According to DFT-PBE, zinc-blende CdTe (F-43m) (-4.5% uniaxial strain along [111]) has a cell volume per atom of 35.5 Å^3/atom. When unstrained CdTe (F-43m) is measured, the volume is 34.01 Å³/atom (diffraction).

At the DFT (LDA) level, nickeline (NiAs) (P6_3/mmc) (under uniaxial strain of +0.75% in the [11-20] direction) shows a cell volume per atom of 13.5 Å^3/atom. Experimentally, unstrained NiAs (P63/mmc) has a volume of 14.07 Å³/atom (diffraction).

According to DFT (LDA), rock-salt GeS (Fm-3m) has a ΔHf of -0.36 eV/atom. When GeS (Pnma) is measured, the formation enthalpy is -69 kJ/mol (298 K).

At the MACE-MPA-0 (machine-learned potential) level, polar orthorhombic HfO2 (Pca2_1) shows a cell volume per atom of 11.2 Å^3/atom. In experiments on HfO2 (P21/c), the volume is 11.53 Å³/atom (diffraction).

At the PBE+D4 level, alpha-quartz SiO2 (P3_221) (+1% equibiaxial strain in (0001), other strain components zero) shows a theoretical VBM–CBM gap of 5.76 eV. In experiments on unstrained SiO2 (quartz, P3121), the band gap is 9.0 eV (approximate).

According to DFT-r2SCAN, CdHgZnTe3 (Imm2) (biaxially strained by +1.5% in the (001) plane) has an average electron effective mass of 0.05 mₑ.

At the DFT-PBE level, Sn4GeSi3 (Pm) (under uniaxial strain of -2% in the [010] direction) shows a DOS within ~0.2 eV of EF of 0.088 states/eV per atom, an E_strain of 2.767 meV/atom and a σ (uniaxial, tension positive) of -1.452 GPa.

According to DFT-PBE, α-MnTe (under uniaxial strain of -4.5% in the [0001] direction) has a magnetic moment per atom of 0.00 μB per atom.

According to PET-MAD-S 1.6 (machine-learned potential), In6PAs5 (Cm) has a cell volume per atom of 28.0 Å^3/atom.

According to DFT-PBEsol, 2H-CuScO2 (P63/mmc) has a mass per unit volume of 4.658 g cm⁻³, a ⟨dNN⟩ of 1.888 Å, a lattice parameter along the a axis of 3.199 Å, a unit-cell parameter c of 11.30 Å and a mean distance d_avg of the 6 nearest atoms from the Sc site of 2.105 Å. Experimentally, CuScO2 (P63/mmc) has a = 3.223, c = 11.413 Å (delafossite, 2H).

According to rev-vdW-DF2, SnGeSb4Te8 (C2/m) (biaxially strained by +1% in the (100) plane) has an E_strain of 1.306 meV/atom and a mean in-plane stress (negative in compression) of 0.661 GPa.

At the DFT-PBE level, GeSi3O8 (P2/m) (biaxially strained by -1% in the (001) plane) shows a theoretical VBM–CBM gap of 3.71 eV.